Calculated properties

PBEsol predicts that BaPbAl4O8 (space group Pm) has a longitudinal speed of sound in a polycrystal of 5.209 km/s, a transverse speed of sound in a polycrystal of 2.863 km/s and an elastic Debye temperature of 389.5 K. PBEsol predicts that GaBSi4P2 (space group No. 82) has a longitudinal speed of sound in a polycrystal of 8.026 km/s, a transverse speed of sound in a polycrystal of 4.849 km/s and an elastic Debye temperature of 616.4 K. PET-OMAD-S (machine-learned potential) gives InGaAl6Sb8 (space group Cm) a longitudinal speed of sound in a polycrystal of 4.288 km/s, a transverse speed of sound in a polycrystal of 2.355 km/s and an elastic Debye temperature of 252.5 K. PBEsol gives Ga4PBiSb2 (space group No. 111) a longitudinal speed of sound in a polycrystal of 4.028 km/s, a transverse speed of sound in a polycrystal of 2.286 km/s and an elastic Debye temperature of 252.5 K. PBEsol gives V6CrOs4Ru (space group No. 44) a longitudinal speed of sound in a polycrystal of 6.056 km/s, a transverse speed of sound in a polycrystal of 3.190 km/s and an elastic Debye temperature of 450.9 K. GAM gives NaAg3ZrSe3S (space group No. 160) a longitudinal speed of sound in a polycrystal of 2.781 km/s, a transverse speed of sound in a polycrystal of 1.453 km/s and an elastic Debye temperature of 156.0 K. PBEsol predicts that Sc4Zr2Al2SiC (space group No. 139) has a longitudinal speed of sound in a polycrystal of 6.776 km/s, a transverse speed of sound in a polycrystal of 3.946 km/s and an elastic Debye temperature of 476.4 K. PBEsol gives Ni6AgBi (space group P4/mmm) a longitudinal speed of sound in a polycrystal of 4.828 km/s, a transverse speed of sound in a polycrystal of 2.341 km/s and an elastic Debye temperature of 336.2 K. PBEsol gives ordered Cs0.5Rb1.5PdSe2 (space group No. 8) a longitudinal speed of sound in a polycrystal of 3.000 km/s, a transverse speed of sound in a polycrystal of 1.591 km/s and an elastic Debye temperature of 171.7 K. r2SCAN predicts that Mn3FeC4 (space group No. 25) has a longitudinal speed of sound in a polycrystal of 6.445 km/s, a transverse speed of sound in a polycrystal of 3.467 km/s and an elastic Debye temperature of 535.2 K. HSE06 predicts that ordered Mo2.5W0.5Si (space group No. 115) has a longitudinal speed of sound in a polycrystal of 6.829 km/s, a transverse speed of sound in a polycrystal of 3.810 km/s and an elastic Debye temperature of 519.0 K. PET-OMAD-S (machine-learned potential) gives CsRbV2N4 (space group F-43m) a longitudinal speed of sound in a polycrystal of 6.033 km/s, a transverse speed of sound in a polycrystal of 2.932 km/s and an elastic Debye temperature of 377.4 K. MACE-MPA-0 (machine-learned potential) predicts that SnC7 (space group No. 215) has a longitudinal speed of sound in a polycrystal of 8.307 km/s, a transverse speed of sound in a polycrystal of 4.725 km/s and an elastic Debye temperature of 792.3 K. PBEsol predicts that LuScC3N6 (space group No. 146) has a longitudinal speed of sound in a polycrystal of 5.700 km/s, a transverse speed of sound in a polycrystal of 2.808 km/s and an elastic Debye temperature of 387.4 K. PBEsol predicts that FePd4 (space group I4/m) has a longitudinal speed of sound in a polycrystal of 5.088 km/s, a transverse speed of sound in a polycrystal of 2.497 km/s and an elastic Debye temperature of 345.4 K. PBEsol predicts that FeCoPtNi (space group I-4m2) has a longitudinal speed of sound in a polycrystal of 5.404 km/s, a transverse speed of sound in a polycrystal of 2.866 km/s and an elastic Debye temperature of 417.5 K. When CdS (P63mc) is measured, the longitudinal speed of sound is 4.5 km/s (single crystal, 300 K, piezoelectrically active mode) and the Debye temperature is 210 K (300 K). When CdS (wurtzite, P63mc) is measured, the transverse speed of sound is 1.84 km/s. rVV10 gives zinc-blende CdS (space group F-43m) a longitudinal speed of sound in a polycrystal of 4.090 km/s, a transverse speed of sound in a polycrystal of 1.839 km/s and an elastic Debye temperature of 208.5 K. PBEsol predicts that TaMnPt2 (space group No. 139) has a longitudinal speed of sound in a polycrystal of 4.854 km/s, a transverse speed of sound in a polycrystal of 2.659 km/s and an elastic Debye temperature of 360.2 K. PET-OMAD-S (machine-learned potential) gives HfGe (space group Fm-3m) a longitudinal speed of sound in a polycrystal of 4.327 km/s, a transverse speed of sound in a polycrystal of 2.371 km/s and an elastic Debye temperature of 293.4 K. PBEsol predicts that MnSnSb2O8 (space group No. 65) (remark: not the ground state) has a longitudinal speed of sound in a polycrystal of 6.442 km/s, a transverse speed of sound in a polycrystal of 3.303 km/s and an elastic Debye temperature of 482.2 K. BEEF-vdW gives RhCo (space group No. 123) a longitudinal speed of sound in a polycrystal of 5.435 km/s, a transverse speed of sound in a polycrystal of 2.948 km/s and an elastic Debye temperature of 416.4 K. PBEsol gives MnPdS2 (space group No. 166) (remark: doubtful: it relaxed to a cell whose proportions differ from the given one's by over 8%) a longitudinal speed of sound in a polycrystal of 5.143 km/s, a transverse speed of sound in a polycrystal of 2.670 km/s and an elastic Debye temperature of 359.1 K. r2SCAN gives Na6TeSeH2 (space group No. 225) a longitudinal speed of sound in a polycrystal of 4.406 km/s, a transverse speed of sound in a polycrystal of 2.739 km/s and an elastic Debye temperature of 333.0 K. MACE-MPA-0 (machine-learned potential) predicts that β1-trinickel silicide has a longitudinal speed of sound in a polycrystal of 6.565 km/s, a transverse speed of sound in a polycrystal of 3.507 km/s and an elastic Debye temperature of 528.1 K. PET-MAD-S 1.6 (machine-learned potential) gives ordered In0.8Al0.1Ga0.1P0.6Sb0.4 (space group No. 5) a longitudinal speed of sound in a polycrystal of 4.307 km/s, a transverse speed of sound in a polycrystal of 2.334 km/s and an elastic Debye temperature of 255.3 K. PBEsol predicts that ordered Cs0.5Rb0.5Ag3Te2 (space group No. 12) has a longitudinal speed of sound in a polycrystal of 2.019 km/s, a transverse speed of sound in a polycrystal of 1.165 km/s and an elastic Debye temperature of 117.0 K. PBEsol gives La4PdPSeS (space group No. 10) a longitudinal speed of sound in a polycrystal of 4.383 km/s, a transverse speed of sound in a polycrystal of 2.302 km/s and an elastic Debye temperature of 257.3 K. PBEsol gives HfFe2Al (space group No. 71) a longitudinal speed of sound in a polycrystal of 5.703 km/s, a transverse speed of sound in a polycrystal of 3.210 km/s and an elastic Debye temperature of 450.2 K. As measured, UN (Fm-3m) has a longitudinal speed of sound of 4.802 km/s (polycrystal, ultrasonic pulse-echo), a transverse speed of sound of 2.75 km/s (polycrystal, ultrasonic pulse-echo) and a Debye temperature of 366 K (rock-salt). r2SCAN gives cubic uranium nitride (remark: doubtful) a longitudinal speed of sound in a polycrystal of 4.467 km/s, a transverse speed of sound in a polycrystal of 2.151 km/s and an elastic Debye temperature of 294.8 K. PBEsol predicts that Ta4CrW3N4 (space group No. 107) has a longitudinal speed of sound in a polycrystal of 6.062 km/s, a transverse speed of sound in a polycrystal of 3.429 km/s and an elastic Debye temperature of 497.1 K. PBEsol predicts that PdNi3 (space group No. 166) has a longitudinal speed of sound in a polycrystal of 5.823 km/s, a transverse speed of sound in a polycrystal of 3.040 km/s and an elastic Debye temperature of 447.0 K. PBEsol predicts that RuIr2Co (space group P4/mmm) has a longitudinal speed of sound in a polycrystal of 5.923 km/s, a transverse speed of sound in a polycrystal of 3.490 km/s and an elastic Debye temperature of 490.0 K.